Compound & Symmetry & Functional & V/N [Å3/atom] & experiment \\
\hline
Ca2Y2Mn2O9 & P321 & hybrid DFT (HSE06) & 12 & - \\
scheelite-type LaAsO₄ & - & DFT (r2SCAN) & 13 & - \\
scandium titanium nitride (ScTi₅N₃) & C2/m & DFT-PBEsol & 13 & - \\
Er-Sc-Ni compound ErScNi & Pm & DFT (r2SCAN) & 20 & - \\
W₄Mo₃As₁₄Te₁₄ & P3 & optB86b-vdW & 27 & - \\
EuIn₂Ga₈HfF₃₆ & C2 & DFT (r2SCAN) & 13 & - \\
W₄Si₈O₂₇ & P4 & DFT (r2SCAN) & 15 & - \\
TlBO₃ & R3̄c & DFT (r2SCAN) & 12 & - \\
Cu16TcB15S32 & P-4 & r2SCANh & 14 & - \\
(AsF5)15(COF4) & Pm & rev-vdW-DF2 & 15 & - \\
Ba-Ni-Bi compound Ba₇NiBi₂ & Cmc2₁ & r2SCAN+rVV10 & 45 & - \\
calcium nickel boride (CaNi₄B) & P6/mmm & DFT (r2SCAN) & 12 & volume 12.68 Å³/atom (diffraction) \\